Computed values

ordered Mg₀.₇₅Zn₀.₂₅Se [R-3m] | WC | lowest ω_opt(Γ) (< 0 if imaginary) 55.29 1/cm
ZnHg2SeTe2 [P3m1] | r²SCAN | computed band gap 0.00 eV
NiAs-type BaO | WC (remark: without LO-TO splitting) | highest phonon wavenumber at q = 0 (without LO–TO splitting) 429 1/cm [measured: BaO (Fm-3m): highest zone-centre phonon = 146 cm⁻¹ (infrared TO mode)]
Hg₃STe₂ [C2] | r²SCAN | hole effective mass mh* harmonically averaged over directions 0.713 mₑ